Calculated properties

GW (G₀W₀@PBE) run on BaTe (Fm3̄m, No. 225), cell parameters taken from SrTe finished: computed energy gap = 2.2 eV
r²SCAN+rVV10 run on HLaS (P4/nmm, No. 129) finished: bulk modulus K = 85 GPa
PET-OMat-S (machine-learned potential) run on Co₇Cu (Cmm2, No. 35) finished: E_f = 0.1 eV atom⁻¹
PBEsol run on MoO₉ReW (P2/m, No. 10) finished: atomic volume = 15 Å^3/atom
PBE+D3 run on As₃GaIn₂ (Imm2, No. 44) finished: atomic volume = 27 Å^3/atom
PBE run on CoNi₆PtSi₄ (Pm, No. 6), +1.6% axial strain along [010] at fixed cross-section finished: near-Fermi-level density of states (DOS, window half-width ≈ 0.4 eV) = 0.461 states/eV per atom, energy difference ΔE with respect to the unstrained lattice = 2.806 meV per atom, uniaxial stress σ (positive in tension) = 4.928 GPa
PBE run on Al₃Cu (I4/mmm, No. 139) finished: in-plane ρλ product = 6.149 10⁻¹⁶ Ω m², (ρλ)_c = 6.827 10⁻¹⁶ Ω m²
PBEsol run on Br₃I₃La₂ (P6̄, No. 174) finished: atomic volume = 34 Å^3/atom
LDA run on GeNi₃PtSi₃ (Pm, No. 6), +3% axial strain along [100] at fixed cross-section (remark: doubtful) finished: energy difference ΔE with respect to the unstrained lattice = 10.38 meV per atom
PBE+D3(BJ) run on 2H-Se₂W finished: hole conductivity effective mass (directional harmonic mean) = 0.826 m_0, G_H = 44.90 GPa, VRH-averaged elastic modulus E = 106.9 GPa, C11 = 201.2 GPa, C12 = 37.19 GPa; vs observed: Se2W (P63/mmc): Young's modulus = 258.6 GPa (monolayer); Se2W (monolayer, P63/mmc): hole mass = 0.45 m_e (monolayer, temperature dependence of Shubnikov-de Haas oscillation amplitude)
PBE run on F₃N₃Ni₂Ti₂ (R3, No. 146) (remark: doubtful: the gap is so narrow that the bands may be inverted) finished: electron band mass = 1.74 m_0
PBEsol run on GeSi3C4 (P3m1), +1.5% uniaxial strain along [0001] finished: computed energy gap = 1.8 eV
PBE run on GaPd₂RhV₂ (P3̄m1, No. 164) finished: maximum site-projected spin moment = 0.840 μ_B
r2SCAN run on B8 AlP, under biaxial strain of +1% in the (0001) plane finished: lowest q = 0 optical phonon frequency ν_opt (minus sign if imaginary) = 172.4 cm^-1
PET-OMat-S (machine-learned potential) run on wurtzite AlN, +0.8% axial strain in the [0001] direction (remark: without LO-TO splitting) finished: maximum zone-center phonon frequency (no LO-TO splitting) = 701 cm^-1; vs observed: AlN (F-43m): highest zone-centre phonon = 646 cm⁻¹ (film, infrared spectroscopic ellipsometry)
MACE-MPA-0 (machine-learned potential) run on O₆PtSSr₂ (I4/m, No. 87) (remark: without LO-TO splitting) finished: maximum zone-center phonon frequency (no LO-TO splitting) = 633 cm^-1
PBE0 run on ceria (CeO₂), shear strain of +3% between the [110] and [001] directions finished: computed minimum vertical band gap = 4.355 eV; vs observed: unstrained CeO2 (cubic fluorite, Fm-3m): smallest direct gap = 3.27 eV (powder, UV-vis absorption)
PET-OMat-S (machine-learned potential) run on BN₂Na₃ (P2₁/c, No. 14), under biaxial strain of -1.6% in the (100) plane finished: atomic volume = 14 Å^3/atom; vs observed: unstrained BN2Na3 (P21/c): volume = 13.87 Å³/atom (diffraction)
PBEsol run on AlLi₂Rh (F4̄3m, No. 216) (remark: without LO-TO splitting) finished: maximum zone-center phonon frequency (no LO-TO splitting) = 454 cm^-1
B3LYP run on Ruddlesden-Popper O₄SnSr₂ (I4/mmm, No. 139) finished: computed energy gap = 4.9 eV; vs observed: O4SnSr2 (Cmce): optical gap = 4.6 eV (roughly, at an unstated temperature, by optical absorption)
PBE run on NbO₆Pb₂Ru (P4/mmm, No. 123) (remark: without LO-TO splitting) finished: maximum zone-center phonon frequency (no LO-TO splitting) = 692 cm^-1
HSE06@PBE run on coesite (O₂Si), (001) in-plane biaxial strain of +2.25%, no out-of-plane cell relaxation finished: computed energy gap = 7.4 eV; vs observed: unstrained O2Si (hexagonal, P3121): band gap = 8.9 eV (direct)
PET-OMat-S (machine-learned potential) run on FeLa₂O₆Sc (Pm, No. 6) finished: bulk modulus K = 88 GPa
SevenNet-l3i5 (machine-learned potential) run on AlGa₂N₄Y (R3m, No. 160) finished: E_f = -0.6 eV atom⁻¹